Calculated properties

## ordered Sc0.5Ga0.5N (space group I41/amd, no. 141)
PET-OMAD-S (machine-learned potential) results
formation energy per atom: -1.09 eV atom⁻¹

## CdPbRb2Cl6 (space group P4/mmm, no. 123)
PET-MAD-S 1.6 (machine-learned potential) results
formation energy per atom: -1.72 eV atom⁻¹

## SrKI3 (space group P4/mbm, no. 127)
GGA-PBE results
formation energy per atom: -1.70 eV atom⁻¹

## TiCo2Cu (space group P3m1)
PW91 results
remark: doubtful: it includes the strain energy of another functional's geometry
formation energy per atom: 0.12 eV atom⁻¹

## MoCr2O9 (space group Cmmm, no. 65)
PW91 results
formation energy per atom: -1.55 eV atom⁻¹

## Y2Sc5AlN8 (space group C222)
r²SCAN results
formation energy per atom: -1.93 eV atom⁻¹

## Al3CoSc2 (space group P63/mmc, no. 194)
GGA-PBE results
formation energy per atom: -0.54 eV atom⁻¹

## YB6 (space group Pm-3m)
GGA-PBE results
formation energy per atom: -0.40 eV atom⁻¹

## SnTiCa2O6 (space group P4/mmm, no. 123)
SevenNet-0 (machine-learned potential) results
formation energy per atom: -2.61 eV atom⁻¹

## germanium(II) telluride (GeTe) (space group P63mc, no. 186)
rev-vdW-DF2 results
formation energy per atom: 0.08 eV atom⁻¹
observed: GeTe (R3m): formation enthalpy -49.6 kJ/mol (at 298 K)

## PdCoFe2 (space group R3m, no. 160)
PET-OMat-S (machine-learned potential) results
formation energy per atom: 0.09 eV atom⁻¹

## rutile TiO2 (space group P42/mnm)
SevenNet-0+D3(BJ) (machine-learned potential) results
formation energy per atom: -3.09 eV atom⁻¹
observed: formation enthalpy -944 kJ/mol (rutile, 298 K)